Zr3Fe2Cu in P4/mmm, (110) surface, 4.4 Å film
functional: LDA
remark: doubtful
density of states within about 0.2 eV of the Fermi energy: 0.938 states/eV per atom

Zn6S2Te3Se in P1
functional: Stillinger-Weber (force field)
isotropic shear modulus μ (Hill approximation): 33.90 GPa
E_VRH: 89.90 GPa
maximum phonon frequency at Γ (simulation cell): 426.0 cm^-1
energy of mixing ΔE_mix (reference states: Zn3SSe2 and Zn3STe2, both in space group Cc): 8.905 meV atom⁻¹
νH: 0.326
vL (polycrystal): 5.047 km s⁻¹

TaRu2In in P4/mmm, lead atom occupying an indium lattice site, 1 in 8
functional: r2SCAN+rVV10
ΔE_sub: 1.8 eV

FrLi2As in Pmmn
functional: PBEsol
remark: doubtful
hole effective mass mh* harmonically averaged over directions: 0.325 m0

GeSH2 in Cm, neutral hydrogen monovacancy (site 1 of 2), 36-atom cell, from the pure elements
functional: r2SCAN
remark: doubtful: it includes the strain energy of another functional's geometry
defect formation enthalpy ΔHf: 1.2 eV

Pb2SeTe in P2/m
functional: PBEsol
computed energy gap: 0.3 eV
observed: PbSe0.5Te0.5 (alloy, Fm-3m): band gap = 0.3 eV (300 K, optical gap)

ScZr6N8 in Fm-3m, neutral nitrogen monovacancy (5-fold site), 30-atom cell
functional: MS-PBEl
density of states within about 0.4 eV of the Fermi energy: 0.192 states/eV per atom

ScAsTe in Pnma, (010) surface, 5.8 Å film
functional: WC
remark: doubtful: it includes the strain energy of another functional's geometry
surface energy: 1.1 J/m^2

Rb2NiCl5 in I4mm, (100) surface, 7.0 Å film
functional: HSE06
electron affinity χ: 5.6 eV

Sc2Ir3Ga in P-3m1, tin atom occupying a gallium lattice site, 1 in 6
functional: HSE06
ΔE_sub: 0.9 eV

Ag9In2Ga in P4/mmm, neutral silver-on-indium antisite defect, 24-atom cell, from the pure elements
functional: PET-OMat-S (machine-learned potential)
defect formation enthalpy ΔHf: 0.0 eV

RbCdInBr6 in P312
functional: r2SCAN
remark: doubtful
hole effective mass mh* harmonically averaged over directions: 2.336 m0

La3Pd2CuIn3 in P-62m, (10-10) surface, 13.2 Å film
functional: r2SCAN
work function: 2.6 eV

PtOF2, Se substituting for F (2-fold site) in a sheet, 1 in 16
functional: HSE06
remark: doubtful
electron affinity χ: 6.8 eV

Mo2Ru3Ni in P-6m2, (11-20) surface, 4.1 Å film
functional: r2SCAN
remark: doubtful
work function: 4.1 eV

Hf3Si, (100)-oriented slab, about 11 Å thick, with Zr for the outermost Hf
functional: PBEsol
density of states within about 0.2 eV of the Fermi energy: 0.926 states/eV per atom

La3Mn2Sb3O14 in R-3m, Al substituting for Mn (8-fold site), 1 in 4
functional: PBEsol
remark: doubtful: the moment doesn't fit the electron count, so bands are partly filled on this k-mesh
net spin magnetization integrated over the cell: 14.32 μB
largest single-site spin moment (m_max): 4.222 μB

HgZn2S3(11-20) surface in P3m1, 7.8 Å film
functional: r2SCAN
ionisation energy: 6.2 eV

Cs2NaAsBr6 in Fm-3m, neutral bromine self-interstitial, 30-atom cell
functional: DSH
remark: doubtful
computed maximum gap around the Fermi energy: 2.958 eV

Ni2In3(11-20) surface in P-3m1, 6.5 Å film
functional: PBEsol
surface energy: 1.1 J/m^2

NaAuPbSe2 in P-1, Sb substituting for Pb, 1 in 6
functional: r2SCAN
unit-cell parameter a: 4.889 angstrom
length of lattice vector b: 7.242 angstrom
unit-cell parameter c: 7.904 angstrom
average bond length at the dopant site (6 nearest neighbors): 3.061 angstrom
relative change in mean atomic volume: -0.821 %

NbWRh2Ni4 in Cmmm
functional: mBEEF
density of states within about 0.4 eV of the Fermi energy: 0.897 states/eV per atom

Y2C3N6 in C2/m
functional: LDA
computed maximum gap around the Fermi energy: 2.333 eV
computed occupied-unoccupied gap: 2.333 eV

TiCuSb in I4/mmm, (001) surface, 20.1 Å film
functional: PBEsol+DMFT
largest local d moment surviving at long times in the paramagnet: 0.436 μB
largest instantaneous d-shell moment m_inst: 1.715 μB
effective mass enhancement: 1.298